[DFT-r2SCAN] LuCoGa (space group Pnma): average volume per atom = 16.4 Å^3/atom
[DFT-PBE] Li2Mo5Ga (space group I4/mmm): average volume per atom = 14.8 Å^3/atom
[r²SCAN+rVV10] ZnSrSb₂ (space group P4/nmm, #129): average volume per atom = 27.4 Å^3/atom; vs measured: ZnSrSb2 (Pnma): volume = 28.08 Å³/atom (diffraction)
[DFT-r2SCAN] AcEuO₃ (space group Pnma, #62): average volume per atom = 16.7 Å^3/atom
[DFT-r2SCAN] MnBaSbF (space group P4/nmm, #129): average volume per atom = 24.7 Å^3/atom
[DFT-r2SCAN] Ir₆Mn₆Ta (space group I4/mmm, #139): average volume per atom = 14.1 Å^3/atom
[DFT-r2SCAN] manganese(II) oxide (MnO) (space group P4/nmm, #129): average volume per atom = 11.8 Å^3/atom; vs measured: MnO (Fm-3m): volume = 11.02 Å³/atom (diffraction)
[DFT-PBE] AlIrTi (space group Pnma, #62): average volume per atom = 15.8 Å^3/atom
[DFT-r2SCAN] rhombohedral ZnIn2S4 (space group R3m): average volume per atom = 23.2 Å^3/atom; vs measured: volume = 22.65 Å³/atom (diffraction)
[DFT-PBE] Ni₃EuCa₂Si₃ (space group P6̄2m, #189): average volume per atom = 19.6 Å^3/atom
[r²SCAN+U] NbVOF5 (space group I4mm): average volume per atom = 15.9 Å^3/atom
[r²SCAN+U+rVV10] WCrRa₂O₆ (space group C2/m, #12): average volume per atom = 14.1 Å^3/atom
[rev-vdW-DF2] Ga₂BaSe₄ (space group I422, #97): average volume per atom = 28.7 Å^3/atom
[r²SCAN+U] CsK2CrO4 (space group I-42m): average volume per atom = 19.7 Å^3/atom
[r²SCAN+U] Mg3W2Cl12 (space group P-31m): average volume per atom = 24.6 Å^3/atom
[DFT-PBE] MgNa₅SiAs (space group P6̄m2, #187): average volume per atom = 24.6 Å^3/atom
[r²SCAN+rVV10] Mn₄RbAsTe₃ (space group Amm2, #38): average volume per atom = 31.3 Å^3/atom
[DFT-r2SCAN] barium thorate (BaThO₃) (space group I4/mmm, #139): average volume per atom = 18.5 Å^3/atom; vs measured: BaThO3 (Pm-3m): volume = 17.98 Å³/atom (diffraction)
[DFT-HSE06] ZrLuNS₂ (space group P4/nmm, #129): average volume per atom = 19.1 Å^3/atom
[DFT-r2SCAN] Fe₃NaCs₂O₆ (space group C2, #5): average volume per atom = 16.8 Å^3/atom
[DFT-r2SCAN] potassium tetrafluorogallate (KGaF₄) (space group P6̄, #174): average volume per atom = 15.3 Å^3/atom; vs measured: KGaF4 (Pnma): volume = 14.56 Å³/atom (diffraction)
[DFT-PBEsol] Zr₃S₂Cl₆ (space group P3̄m1, #164): average volume per atom = 24.9 Å^3/atom
[HSEsol] NaK₂Sb (space group F4̄3m, #216): average volume per atom = 32.2 Å^3/atom
[DFT-r2SCAN] KAlW2O8 (space group P-3m1): average volume per atom = 15.7 Å^3/atom